Simulation summary

HSE06 gives HfBi$_2$PbO$_6$ (R3, no. 146) a theoretical minimum vertical band gap of 3.574 eV and a median energy of optical transitions of 7.375 eV. HSE06 gives CdRb$_2$GeO$_4$ (I$\bar{4}$, no. 82) a theoretical minimum vertical band gap of 4.101 eV. ωB97X predicts that ScTlF6 (R-3) has a theoretical minimum vertical band gap of 11.61 eV. HSE06 predicts that AuAgK$_2$Rb$_2$P$_2$ (Pm, no. 6) (biaxially strained by +1.5% in the (010) plane) has a theoretical minimum vertical band gap of 1.744 eV, an E$_{strained}$ − E$_{unstrained}$ of 1.702 meV/atom and a mean in-plane stress (negative in compression) of 0.609 GPa. HSE06 predicts that HfY$_2$MgO$_6$ (R3, no. 146) has a theoretical minimum vertical band gap of 6.469 eV and a median energy of optical transitions of 10.80 eV. rVV10 predicts that C$_2$N$_2$Se$_3$ (Pnma, no. 62) (in the C$_2$N$_2$S$_3$ lattice) has a theoretical minimum vertical band gap of 1.558 eV. evGW@r²SCAN predicts that tantalum pentoxide (C2/m, no. 12) (uniaxial strain ε = +0.8% along [001]) has a theoretical minimum vertical band gap of 6.215 eV. In experiments on unstrained Ta2O5 (Amm2), the band gap is 4.0 eV (powder, diffuse reflectance). CAM-B3LYP predicts that Lu$_2$S$_2$Te (P$\bar{3}$m1, no. 164) has a theoretical minimum vertical band gap of 5.821 eV. HSE06 predicts that ordered CsSrAs$_{0.5}$Sb$_{0.5}$ (P4mm, no. 99) has a theoretical minimum vertical band gap of 1.973 eV and a hole conductivity effective mass (directional harmonic mean) of 1.067 m_0. r²SCAN+rVV10 gives C$_{20}$H$_{10}$N$_4$O$_2$ (P$\bar{1}$, no. 2) (at 1 GPa) a theoretical minimum vertical band gap of 1.270 eV. HLE16 gives Rn (Fm$\bar{3}$m, no. 225) a theoretical minimum vertical band gap of 7.363 eV. LDA predicts that Al2Se5 (C2/m) has a theoretical minimum vertical band gap of 1.393 eV. PBE0 gives Zr$_2$TiS$_5$Se (Cm, no. 8) (biaxially strained by -2.25% in the (001) plane, cell otherwise fixed) a theoretical minimum vertical band gap of 1.920 eV and a median energy of optical transitions of 5.003 eV. LDA predicts that ZrO2 (I41/amd) (on the lattice of PbO2) has a theoretical minimum vertical band gap of 3.678 eV. Experiment gives unstrained ZrO2 (monoclinic, P21/c) a smallest direct gap of 5.3 eV (electron energy loss spectroscopy). HSE06 predicts that ordered In$_{0.2}$Ga$_{0.8}$P$_{0.4}$As$_{0.6}$ (Imm2, no. 44) has a theoretical minimum vertical band gap of 1.456 eV. WC gives MoLaN$_3$ (P2$_1$/m, no. 11) a theoretical minimum vertical band gap of 1.276 eV. rVV10 predicts that C$_8$H$_{18}$N$_2$Te$_4$ (C2/m, no. 12) (biaxially strained by +1.5% in the (100) plane, cell otherwise fixed) has a theoretical minimum vertical band gap of 0.918 eV. HSE06+D3(BJ) predicts that Zr2Br5Cl (Amm2) has a theoretical minimum vertical band gap of 1.138 eV. r2SCAN gives CaSc2Te4 (I422) a theoretical minimum vertical band gap of 1.085 eV. evGW0@r²SCAN gives chalcopyrite zinc silicon arsenide (I$\bar{4}$2d, no. 122) (biaxially strained by -1.2% in the (110) plane) a theoretical minimum vertical band gap of 1.640 eV. Experiment gives unstrained ZnSiAs2 (chalcopyrite, I-42d) a smallest direct gap of 2.12 eV (300 K, A transition, pseudodirect material). HSE06 predicts that AuCuBa$_4$Sb$_2$ (P4/mmm, no. 123) has a theoretical minimum vertical band gap of 1.017 eV and a hole conductivity effective mass (directional harmonic mean) of 0.160 m_0. DD-PBE0 gives C12H10Cl2ZnN2O4 (P-1) (+1.5% uniaxial strain along [100]) a theoretical minimum vertical band gap of 5.580 eV. WC gives montroydite (mercuric oxide) (Pnma, no. 62) a theoretical minimum vertical band gap of 1.414 eV. HSE12 gives Pb$_2$BaCs$_2$Te$_4$ (C2/m, no. 12) (under +3.6% shear between [001] and [010]) a theoretical minimum vertical band gap of 1.599 eV.